Calculated properties

compound, space group, system, theory, remark, result, measured
Ti3Cu4, I4/mmm, -, DFT-LDA, -, density of states within about 0.2 eV of the Fermi level 0.621 states/eV per atom; largest spin moment on one atom 0.059 μB, "ordered moment 0.17 μB (single crystal, for Ti, 5 K, single-crystal neutron diffraction)"
AgAu2Sb, Pmmm, -, r²SCAN-L, -, density of states within about 0.2 eV of the Fermi level 0.350 states/eV per atom, -
epsilon-dititanium nitride, -, +1.2% isotropic strain within the (100) plane, SG4, -, "density of states within about 0.2 eV of the Fermi level 0.487 states/eV per atom; energy relative to the unstrained cell 3.822 meV/atom; mean in-plane stress, positive in tension 4.299 GPa", -
Ti2TaCu6, P6/mmm, -, TM, -, density of states within about 0.2 eV of the Fermi level 0.492 states/eV per atom, -
YAuPb, P6_3/mmc, -, DFT-LDA, -, density of states within about 0.2 eV of the Fermi level 0.604 states/eV per atom, -
NiPt6In, P4/mmm, -1% isotropic strain within the (100) plane, GGA-PBEsol, -, "density of states within about 0.2 eV of the Fermi level 1.210 states/eV per atom; energy relative to the unstrained cell 2.254 meV/atom; mean in-plane stress, positive in tension -2.553 GPa", -
Cs2NbI6, Fm-3m, "(110) plane strained biaxially by +2.4%, remaining dimensions unchanged", DFT-LDA, "doubtful: a missing or small moment may come from starting with too little spin, or none", density of states within about 0.2 eV of the Fermi level 1.155 states/eV per atom, -
HfTiSSe2Te, Pm, -, MS2, doubtful: the cell's symmetry or starting geometry may have kept it from a lower structure, density of states within about 0.2 eV of the Fermi level 0.173 states/eV per atom, -
Nb2Mn, I4/mmm, -, LDA (VWN), -, density of states within about 0.2 eV of the Fermi level 0.566 states/eV per atom; mean Fermi velocity 5.412 10⁵ m/s, -
In2S2Te, R3m, "under uniaxial strain of -2.25% in the [0001] direction, other dimensions fixed", DFT-LDA, -, density of states within about 0.2 eV of the Fermi level 0.252 states/eV per atom, -
Ti2InN, R3m, -, DFT-LDA, -, density of states within about 0.2 eV of the Fermi level 0.587 states/eV per atom; mean Fermi velocity 2.555 10⁵ m/s, -
NiCo6Ge, P-6m2, -, PBEsol+SOC, -, "density of states within about 0.2 eV of the Fermi level 1.185 states/eV per atom; largest spin moment on one atom 1.434 μB; largest orbital moment on one atom, in size 0.072 μB", -